Calculated properties

Task: estimate the BLYP result for Heusler YCu2In.
Answer: DOS within ~0.2 eV of EF 0.388 states/eV per atom and average vF 6.666 10⁵ m/s

Task: estimate the optB86b-vdW result for Hg4MgS5 (R-3m) (remark: doubtful).
Answer: DOS within ~0.2 eV of EF 0.400 states/eV per atom

Task: estimate the HSE result for orthorhombic SrPtZn2Ga (Imm2).
Answer: DOS within ~0.2 eV of EF 0.392 states/eV per atom, Voigt–Reuss–Hill shear modulus 22.64 GPa, Young's modulus (Voigt–Reuss–Hill average) 60.66 GPa, νH 0.340, isotropic aggregate VP 3.469 km s⁻¹ and polycrystalline transverse sound velocity 1.709 km s⁻¹

Task: estimate the r²SCAN result for Sn3C2Ge (Imm2).
Answer: DOS within ~0.2 eV of EF 0.045 states/eV per atom

Task: estimate the r2SCAN-L result for tetragonal FeCd2Ag (P4/mmm) (+3% isotropic strain within the (001) plane).
Answer: DOS within ~0.2 eV of EF 0.555 states/eV per atom, average vF 5.399 10⁵ m/s, spin polarization P close to the Fermi level -44.95 %, maximum local spin moment 2.829 μB and average in-plane normal stress (+ tensile, − compressive) 1.233 GPa

Q: What does r²SCAN give for WRuAg2 (Cmcm)?
A: The DOS within ~0.2 eV of EF is 0.534 states/eV per atom.

Q: What does WC give for tetragonal Ti3NbCN3 (P4/mmm)?
A: The DOS within ~0.2 eV of EF is 0.394 states/eV per atom.

Task: estimate the DFT-LDA result for cubic MgYCu2 (Fm-3m) (keeping the MgYAu2 lattice).
Answer: DOS within ~0.2 eV of EF 0.868 states/eV per atom and average vF 4.307 10⁵ m/s

Task: estimate the r²SCAN result for tetragonal Ir3Si (I4/mcm).
Answer: DOS within ~0.2 eV of EF 0.514 states/eV per atom

Task: estimate the GGA-PBEsol result for cubic Nb (columbium) (Im-3m) (+2% isotropic strain within the (001) plane).
Answer: DOS within ~0.2 eV of EF 1.536 states/eV per atom, average vF 5.451 10⁵ m/s, free-carrier plasma energy averaged over all directions 9.213 eV, basal-plane Drude plasma energy ħω_p 9.073 eV, free-carrier plasma energy in the c direction 9.487 eV and direction-averaged resistivity scaling figure of merit (ρ0λ) 3.903 10⁻¹⁶ Ω m²
As measured, unstrained Nb (Im-3m) has a plasma energy of 7.21 eV (from infrared Drude fit, optical), a plasma energy of 7.91 eV (from infrared Drude fit, optical) and a product of resistivity and mean free path of 3.72 10⁻¹⁶ Ω m² (the material constant of Mayadas et al.).

Q: What does r²SCAN give for hexagonal HfS (hafnium monosulfide) (P6_3/mmc)?
A: The DOS within ~0.2 eV of EF is 0.281 states/eV per atom, the average vF is 5.261 10⁵ m/s, the free-carrier plasma energy averaged over all directions is 3.888 eV, the basal-plane Drude plasma energy ħω_p is 3.869 eV, the free-carrier plasma energy in the c direction is 3.927 eV and the direction-averaged resistivity scaling figure of merit (ρ0λ) is 20.95 10⁻¹⁶ Ω m².

Task: estimate the DFT-LDA result for orthorhombic V3CN2 (Amm2).
Answer: DOS within ~0.2 eV of EF 0.287 states/eV per atom

Q: What does GGA-PBEsol give for hexagonal MgLaCu2 (P6_3/mmc)?
A: The DOS within ~0.2 eV of EF is 0.818 states/eV per atom, the Voigt–Reuss–Hill shear modulus is 20.08 GPa, the Young's modulus (Voigt–Reuss–Hill average) is 54.72 GPa, the elastic modulus C11 is 95.70 GPa, the elastic modulus C12 is 48.20 GPa and the elastic modulus C13 is 60.77 GPa.

Q: What does TM give for orthorhombic Y2RuCoZn (Imm2)?
A: The DOS within ~0.2 eV of EF is 0.782 states/eV per atom.

Q: What does r2SCAN-L give for Y3O (P6322)?
A: The DOS within ~0.2 eV of EF is 1.290 states/eV per atom.

Task: estimate the WC result for tetragonal TaNbWMo (P4mm).
Answer: DOS within ~0.2 eV of EF 0.605 states/eV per atom and average vF 7.187 10⁵ m/s